With r2SCAN, we obtain for orthorhombic magnesium niobate (#60) (treated as non-magnetic) a formation energy of -2.95 eV atom⁻¹. Measurements on MgNb2O6 (Pbcn) find a formation enthalpy of -2576 kJ/mol (powder, DSC heat of reaction of MgO with Nb2O5). Calculations on monoclinic Li12MnO7 (#5) with r2SCAN+U yield a formation energy of -2.01 eV atom⁻¹. Calculations on KSrNi2Ti8N12 (C2/m) with r2SCAN yield a formation energy of -1.34 eV atom⁻¹. With r2SCAN+rVV10, we obtain for monoclinic Sc3Se3S (#8) a formation energy of -2.04 eV atom⁻¹. With r2SCAN+rVV10, we obtain for monoclinic FeSc2Te4 (#6) a formation energy of -0.96 eV atom⁻¹. Calculations on tetragonal silver gallium sulfide (#140) with r2SCAN yield a formation energy of -0.47 eV atom⁻¹. When AgGaS2 (I-42d) is measured, the formation enthalpy is -0.7846 eV/atom (298 K, EMF). Calculations on monoclinic LiCo2Rh (#6) with r2SCAN yield a formation energy of -0.05 eV atom⁻¹. With r2SCAN+rVV10, we obtain for tetragonal MgNi5As4 (#105) a formation energy of -0.32 eV atom⁻¹.